DFT results

[r2SCAN+SOC] TaTi (space group P4/nmm), (100) face, 11.4 Å thick film: E_vac − E_F = 3.56 eV
[HSE06+D3(BJ)] TaSe2 (space group R-3m), two-dimensional crystal, 4 layers thick: E_vac − E_F = 4.75 eV [experimental value: TaSe2 (P63/mmc): work function = 5.5 eV (film, 4 layers, in-situ ultraviolet photoemission)]
[HSE03] IrCoCuAl, (110) film, about 8 Å thick (remark: doubtful): E_vac − E_F = 4.67 eV
[HSEsol] HgSn5Se6 (space group C2/m), (010) face, 6.3 Å thick film (remark: doubtful: this k-mesh is coarse for a metal): E_vac − E_F = 4.41 eV
[GGA-PBEsol] Fe2BaSe4 (space group I4/m), (100) face, 11.5 Å thick film (remark: doubtful: the cells may be in different spin or electronic states, so their differences needn't come from the stated change): E_vac − E_F = 4.44 eV
[HISS] Cu5Ni (space group P-3m1), (10-10) face, 6.5 Å thick film (remark: doubtful): E_vac − E_F = 4.26 eV
[HSE] Y2PtTe, (11-20) film, about 12 Å thick (on the ordered crystal's own axes), with Ni for the outermost Pt: E_vac − E_F = 3.17 eV
[r²SCAN] Y5Ir2, (001) film, about 7 Å thick, with Co for the outermost Ir: E_vac − E_F = 3.09 eV
[vdW-DF-cx] AgPdSc (space group Cmcm), (001) face, 10.7 Å thick film: E_vac − E_F = 3.63 eV
[r²SCAN] InAuSc, film with its surfaces parallel to the (11-20) planes, thickness t ≈ 9 Å: E_vac − E_F = 4.40 eV
[r2SCAN+SOC] AlWTa2 (space group P4/mmm), (110) face, 9.4 Å thick film: E_vac − E_F = 4.96 eV
[r²SCAN] La2AsSb, film with its surfaces parallel to the (110) planes, around 9 Å thick, {100} surface in the parent cubic setting, substitutional Y on the outermost La sites: E_vac − E_F = 4.26 eV
[HSE] Sr2Ir2Sn (space group C2/c), (010) surface, 9.1 Å film: E_vac − E_F = 3.31 eV
[HSE] In3CuSr (space group I4mm), (100) face, 4.5 Å thick film: E_vac − E_F = 3.43 eV
[r2SCAN+SOC] Sc4PdGa3 (space group P4/mmm), (110) surface, 11.7 Å film: E_vac − E_F = 3.90 eV
[HSE] MgRuCoSi (space group F-43m), (110) surface, 10.3 Å film: E_vac − E_F = 4.12 eV
[r²SCAN] Ca3PtAl3Sn2 (space group P-62m), (10-10) surface, 6.3 Å film: E_vac − E_F = 3.57 eV
[rVV10] Cu2SnBr6 (space group R-3), sheet, 3 layers: E_vac − E_F = 6.04 eV
[HSE] Zn2CuRu (space group R-3m), (11-20) face, 13.4 Å thick film: E_vac − E_F = 4.03 eV
[GGA-PBEsol] Ni5Si (space group Cmmm), (010) face, 20.4 Å thick film: E_vac − E_F = 5.00 eV
[HSE] SbSeO, substitutional Te on the Sb site in a sheet, 1 out of 10: E_vac − E_F = 5.28 eV
[GGA-PBEsol] NiHf2Si2 (space group C2/m), (010) face, 5.8 Å thick film: E_vac − E_F = 4.32 eV
[N12] Ir2Si (space group Pnma), (001) face, 7.6 Å thick film: E_vac − E_F = 4.81 eV
[DFT-LDA] Al3AgCo2 (space group P4/mmm), (110) face, 8.0 Å thick film: E_vac − E_F = 4.91 eV